DFT results

Calculations on Fe1 Pd1 [R3̄m] with r²SCAN yield a D(E) averaged from about 0.2 eV below to about 0.2 eV above EF of 0.890 states/eV per atom, a mean magnitude of the group velocity on the Fermi surface of 3.866 10⁵ m/s, a DOS spin polarization near EF of -70.17 % and a highest spin moment of any atom of 3.163 Bohr magnetons. In experiments on Fe1 Pd1 (CuAu (L1_0) type, ordered, P4/mmm), the ordered moment is 2.9 μB (for Fe, extrapolated to 0 K, neutron diffraction and magnetization).
With HSE, we obtain for Al2 Co1 [Fm3̄m] a D(E) averaged from about 0.2 eV below to about 0.2 eV above EF of 0.470 states/eV per atom and a mean magnitude of the group velocity on the Fermi surface of 7.838 10⁵ m/s.
Calculations on Al1 B2 [P6/mmm] (ε = +2% along [11̄00], all other strain components zero) with GGA-PBEsol yield a D(E) averaged from about 0.2 eV below to about 0.2 eV above EF of 0.124 states/eV per atom, an E(ε) − E(0) of 5.946 meV atom⁻¹ and a uniaxial stress σ (positive in tension) of 10.87 GPa.
With GGA-PBEsol, we obtain for Mg1 Sn3 [Pm3̄m] a D(E) averaged from about 0.2 eV below to about 0.2 eV above EF of 0.448 states/eV per atom.
With mBEEF, we obtain for MoReSe4 [P-6m2] a D(E) averaged from about 0.2 eV below to about 0.2 eV above EF of 0.530 states/eV per atom, a DOS spin polarization near EF of 28.30 % and a highest spin moment of any atom of 0.544 Bohr magnetons.
Calculations on Cd1 Ge1 N1 Sr2 [P2₁/m] (under biaxial strain of -2% in the (001) plane) with DFT-LDA yield a D(E) averaged from about 0.2 eV below to about 0.2 eV above EF of 0.434 states/eV per atom.
With optPBE-vdW, we obtain for Hf1 Lu3 N4 Sc1 [Cm] (+1.5% [010]/[100] shear strain) a D(E) averaged from about 0.2 eV below to about 0.2 eV above EF of 0.317 states/eV per atom.
With r²SCAN, we obtain for Cu2 Si2 U1 [P4/nmm] ((100) biaxial strain, ε∥ = +3%, ε⊥ = 0) a D(E) averaged from about 0.2 eV below to about 0.2 eV above EF of 0.693 states/eV per atom, a DOS spin polarization near EF of 53.09 % and a highest spin moment of any atom of 2.425 Bohr magnetons. Experiment gives unstrained Cu2 Si2 U1 (I4/mmm) an ordered moment of 2 μB (for U, neutron powder diffraction).
With N12, we obtain for Sr3C [Cmme] a D(E) averaged from about 0.2 eV below to about 0.2 eV above EF of 1.075 states/eV per atom.
With GGA-PBEsol, we obtain for Cr2 Ge2 Sc1 [I4/mmm] (under biaxial strain of -1.5% in the (001) plane) a D(E) averaged from about 0.2 eV below to about 0.2 eV above EF of 0.529 states/eV per atom, a highest spin moment of any atom of 1.768 Bohr magnetons, an E(ε) − E(0) of 4.280 meV atom⁻¹ and an average in-plane stress (tensile positive) of -2.790 GPa.
Calculations on Mo1 Se6 Ti1 Zr1 [Cm] with rev-vdW-DF2 yield a D(E) averaged from about 0.2 eV below to about 0.2 eV above EF of 0.583 states/eV per atom.
Calculations on Fe3 Mn1 [P4/mmm] with GGA-PBEsol yield a D(E) averaged from about 0.2 eV below to about 0.2 eV above EF of 1.031 states/eV per atom, a mean magnitude of the group velocity on the Fermi surface of 2.506 10⁵ m/s, a DOS spin polarization near EF of 41.85 %, a highest spin moment of any atom of 2.263 Bohr magnetons and a ΔE relative to P2/m of -6.46 meV atom⁻¹.
With GGA-PBEsol, we obtain for Al5 Zn1 [Cmmm] (fixed ZnGa₅ cell) a D(E) averaged from about 0.2 eV below to about 0.2 eV above EF of 0.400 states/eV per atom.
Calculations on Al5 Ir3 Pt2 [P4/mmm] (under biaxial strain of +1% in the (001) plane) with vdW-DF-C09 yield a D(E) averaged from about 0.2 eV below to about 0.2 eV above EF of 0.263 states/eV per atom.
Calculations on Cr1 Rh3 [Pm3̄m] (+3.6% axial strain in the [111] direction) with r²SCAN yield a D(E) averaged from about 0.2 eV below to about 0.2 eV above EF of 1.037 states/eV per atom, a mean magnitude of the group velocity on the Fermi surface of 4.821 10⁵ m/s, a DOS spin polarization near EF of 24.16 %, a highest spin moment of any atom of 2.988 Bohr magnetons, an E(ε) − E(0) of 21.51 meV atom⁻¹ and a uniaxial stress σ (positive in tension) of 13.66 GPa.
With r²SCAN, we obtain for C1 N3 Ru3 Ti1 [P3m1] (fixed TiNb₃CN₃ cell) a D(E) averaged from about 0.2 eV below to about 0.2 eV above EF of 0.768 states/eV per atom.